DFT results

Sn3S4Te2 (space group P-3m1) was studied in N12 (remark: doubtful: it includes the strain energy of another functional's geometry), where its heat of formation equals -0.16 eV per atom.
Sc₃Al₃N₂O₆ (space group C2/m, monoclinic) was studied in GW (G0W0@HSE06), where its computed VBM–CBM gap equals 5.05 eV.
Within LDA, Ag₂ZnSiS₄ (space group Pc, monoclinic) (-1% uniaxial strain along [001]) is found to have an energy relative to the unstrained structure of 0.336 meV per atom and an applied uniaxial stress (σ > 0 for tension) of -0.540 GPa.
HfVSnS₆ (space group R3, rhombohedral) was studied in HSE06+D3(BJ), where its density of states N(E) averaged over approximately EF ± 0.2 eV equals 0.245 states/eV per atom.
In the lab, BaCdGe (P63/mmc) shows a volume of 29.99 Å³/atom (diffraction). BaCdGe (space group P6₃/mmc, hexagonal) was studied in PBEsol, where its volume per atom equals 29.4 Å^3/atom.
Within r2SCAN, RbAu₂PSe₄ (space group I222, orthorhombic) is found to have a hole eff. mass (directional harmonic avg.) of 0.630 m_0.
VZr2 (space group P6/mmm) was studied in SevenNet-0 (machine-learned potential), where its wavenumber of the lowest-lying optical phonon at the Brillouin zone centre (negative if imaginary) equals -83.59 1/cm.
Within SevenNet-l3i5 (machine-learned potential), SnGeSi (space group P3m1) (+1% biaxial strain in the (0001) plane) is found to have an energy relative to the unstrained structure of 1.652 meV per atom and an average of the two in-plane principal stresses (tension taken as positive) of 1.002 GPa.
Within HSE06, Hf₃ZrC₄ (space group Pmmm, orthorhombic) is found to have a computed VBM–CBM gap of 0.00 eV.
SrLaBiS (space group R3m) was studied in r2SCAN, where its heat of formation equals -1.77 eV per atom.
Within r2SCAN, Pb₃SSe₂ (space group C2/c, monoclinic) is found to have a computed minimum direct energy gap of 0.673 eV.
Within PET-MAD-S 1.6 (machine-learned potential), TaV₅C₃ (space group R3, rhombohedral) is found to have a bulk modulus B0 of 215 GPa.
Within r2SCAN+SOC, Au₃GeBi₂ (space group I4/mmm, tetragonal) is found to have a heat of formation of 0.15 eV per atom.
Within PBEsol, V₄SiSnC₂ (space group P6̄m2, hexagonal) is found to have a C33 of 313.0 GPa, a C44 of 131.7 GPa, a Voigt-Reuss-Hill Poisson ratio ν_VRH of 0.267, a longitudinal wave speed cL in a polycrystal of 7.133 km/s, a vt (polycrystal) of 4.020 km/s and a θD from the mean sound velocity of 580.9 K.
Y₆In₂GaP₃ (space group C2/m, monoclinic) (+0.5% biaxial strain in the (010) plane) was studied in r2SCAN, where its a-axis lattice constant equals 6.827 Å, its unit-cell parameter b equals 11.72 Å, its cell length c equals 8.081 Å, its density ρ equals 4.954 g/cm³, its average nearest-neighbor distance equals 2.878 Å and its shortest Y–neighbor distance in the first coordination shell equals 2.769 Å.
Within PBEsol+SOC, Ti₃WNi₂ (space group P4/mmm, tetragonal) (on the lattice of Ti3WIr2) is found to have a density of states N(E) averaged over approximately EF ± 0.2 eV of 1.228 states/eV per atom.
Within r2SCAN+rVV10, TiNiPd₂ (space group P4/mmm, tetragonal) (at 9 GPa) is found to have a computed VBM–CBM gap of 0.00 eV.
Within HSE06+D3(BJ), MoVS2Se2 (space group P3m1) (at 2 GPa) is found to have a magnetization M of 0.17 μB per atom.
BeZnTeSe (space group P1, triclinic) was studied in r2SCAN, where its heat of formation equals -0.63 eV per atom.
RbCeS₂ (space group R3̄m, rhombohedral) (+1.2% uniaxial strain along [1-100]) was studied in PBEsol+SOC, where its largest local spin magnetic moment μ_spin equals 0.871 μ_B and its maximum absolute local orbital moment equals 0.701 μ_B.
Within HSE12s, Y3PdZn2 (space group P-3m1) is found to have a wavenumber of the lowest-lying optical phonon at the Brillouin zone centre (negative if imaginary) of 53.63 1/cm.
Within r2SCAN, Sr₂Mn₂OS₂F₂ (space group I4/mmm, tetragonal) is found to have a magnetization M of 0.00 μB per atom.
SnGeSi₂O₈ (space group P2/m, monoclinic) was studied in PBEsol (remark: without LO-TO splitting), where its maximum zone-center phonon frequency (no LO-TO splitting) equals 893 1/cm.
In the lab, CuCrO2 (R-3m) shows an ordered moment of 2.8 μB (for Cr, give or take 0.2, the largest moment of an elliptical helix, at 5 K, by neutron diffraction, on a single crystal). CuCrO₂ (space group Cmcm, orthorhombic) (at 3 GPa) was studied in r2SCAN, where its maximum zone-centre vibrational frequency of the computational cell equals 757.2 1/cm and its largest local spin magnetic moment μ_spin equals 2.537 μ_B.